Calculated properties

Crystal  Space group  Case  Functional  Remark  Result  observed
SnIrFeMo  R3m  -  PET-OMat-S (machine-learned potential)  -  elastic stiffness coefficient c44 60.72 GPa; highest Gamma-point phonon wavenumber of the calculated cell 221.9 cm-1; Poisson's ratio (Voigt–Reuss–Hill average) 0.335; aggregate compressional wave velocity VP 4.804 km s⁻¹; speed of sound (shear waves, polycrystal) 2.394 km s⁻¹; Debye temperature derived from elastic moduli 319.3 K  -
Pd8TaZr  Cmmm  -  MACE-MPA-0 (machine-learned potential)  -  volume per atom 16.2 Å³/atom  -
InAlAu2O4  R-3m  -  HSE06 hybrid DFT  -  volume per atom 12.9 Å³/atom  -
AuSb3O6  P2/m  at 15 GPa  GGA-PBEsol  -  me* 1.77 mₑ  -
TaSi3C2Ge2  P-4m2  -  GGA-PBEsol  -  volume per atom 14.4 Å³/atom  -
MoFeGa  Imm2  spins parallel  GGA-PBEsol  -  mean density of states in a window of roughly ±0.4 eV centred on EF 0.732 states/eV per atom; largest single-site spin moment (m_max) 0.000 Bohr magnetons  -
CoGeOS  P4/nmm  -  DFT-LDA  doubtful: it includes the strain energy of another functional's geometry  formation energy from the elements -0.69 eV per atom  -
ordered HgSe0.2Te0.8  I-4m2  -  PET-OMat-S (machine-learned potential)  -  volume per atom 35.7 Å³/atom  -
Ru7Fe  Fm-3m  on the lattice of TiRu7  r2SCAN meta-GGA  -  net magnetization 0.26 μB/atom  -
Ba6Sr5CaMg4  C2/m  -1% biaxial strain in the (010) plane  r2SCAN meta-GGA  -  first-shell Mg bond distance (max.) 4.206 Å; out-of-plane strain normal to (010) 0.895 %  -
SnBaS3  Pm-3m  at 12 GPa  SevenNet-0 (machine-learned potential)  -  bulk modulus 115 GPa  -
SnPb5Se6  C2/m  -  HSE06 hybrid DFT  -  theoretical density 7.766 g cm⁻³; mean nearest-neighbour (NN) spacing 3.050 Å; unit cell dimension a 7.526 Å; cell length b 13.04 Å; lattice constant c 7.527 Å; conventional unit-cell parameter β 109.5 °  -
ScZr3Co8  R3m  -  MACE-MPA-0 (machine-learned potential)  -  volume per atom 13.8 Å³/atom  -
Cr2Ti2C3N  R-3m  -  AM05  -  mean density of states in a window of roughly ±0.2 eV centred on EF 0.466 states/eV per atom  -
V2Zr2B3  C2/m  +1% biaxial strain in the (010) plane  MACE-MPA-0 (machine-learned potential)  -  volume per atom 14.0 Å³/atom  -
BiSe2 (bismuth diselenide)  C2/m  +1.5% biaxial strain in the (001) plane  r2SCAN+D3(BJ)  -  me* 0.22 mₑ  -
Sn2TiZr2Se10  P3m1  -  MVS  -  calculated energy band gap 0.52 eV  -
RuTi4  I4/m  -  LAK  -  mean density of states in a window of roughly ±0.2 eV centred on EF 1.202 states/eV per atom  -
CuAgPtCo  Pmm2  -  HSE12s  -  mean density of states in a window of roughly ±0.2 eV centred on EF 0.300 states/eV per atom; electron spin polarization in an energy window around EF -25.64 %; largest single-site spin moment (m_max) 2.759 Bohr magnetons  -
CuPd3Pt2  P4/mmm  -  EAM (force field)  -  bulk modulus 200 GPa  -
Cu2CdCl4  I-42m  -  HSE06 hybrid DFT  -  calculated Eg (direct) 2.515 eV  -
GeI3  R-3  at 4 GPa  MN12-L  -  calculated energy band gap 1.81 eV  -
Bi3SbS3  P2_1/m  -2% biaxial strain in the (100) plane  PET-MAD-S 1.6 (machine-learned potential)  -  total energy per atom referenced to zero strain 5.578 meV per atom; mean biaxial stress (tension positive) -1.471 GPa  -
Fe5Pt6Co  Cmmm  at 10 GPa  GGA-PBEsol  -  calculated energy band gap 0.00 eV  -
CuGe2  C2/m  -  HSE06 hybrid DFT  -  mean density of states in a window of roughly ±0.2 eV centred on EF 0.301 states/eV per atom  -
YGe3  I4/mmm  -  MACE-MPA-0 (machine-learned potential)  -  minimum optical phonon frequency ω_min at the Γ point (imaginary modes negative) 29.25 cm-1  -
NaSc2BiO6  R3  -  GGA-PBEsol  -  elastic stiffness coefficient c33 180.4 GPa; elastic stiffness coefficient c44 55.74 GPa; Poisson's ratio (Voigt–Reuss–Hill average) 0.298; aggregate compressional wave velocity VP 6.036 km s⁻¹; speed of sound (shear waves, polycrystal) 3.236 km s⁻¹; Debye temperature derived from elastic moduli 460.6 K  -
ordered Sn0.125Ge0.25Si0.625  Pmm2  -  PET-OMAD-S (machine-learned potential)  -  formation energy from the elements 0.06 eV per atom  -
V2O5 (vanadium(V) oxide)  Pbam  +3% shear strain between [010] and [001]  HSE06 hybrid DFT  -  calculated Eg (direct) 2.570 eV  unstrained V2O5 (Pmmn): smallest direct gap 2.3 eV (powder, diffuse reflectance)
GeAs2Te4  R3m  R3m order with 30% unlike pairs  MACE-MPA-0 (machine-learned potential)  doubtful: it includes the strain energy of another functional's geometry  energy difference ΔE with respect to the R-3m arrangement having 40% dissimilar-atom pairs 1.659 meV per atom  -
CoLi2S2O8  P2_1/c  -  PBE+U  -  formation energy from the elements -2.06 eV per atom  -
Sc6N  P-31m  -  MACE-MPA-0 (machine-learned potential)  -  modulus of rigidity (Hill average) 31.57 GPa; Young's modulus (Voigt–Reuss–Hill average) 80.27 GPa; elastic stiffness coefficient c11 114.4 GPa; elastic stiffness coefficient c12 39.05 GPa; elastic stiffness coefficient c13 24.60 GPa; elastic stiffness coefficient c33 121.6 GPa  -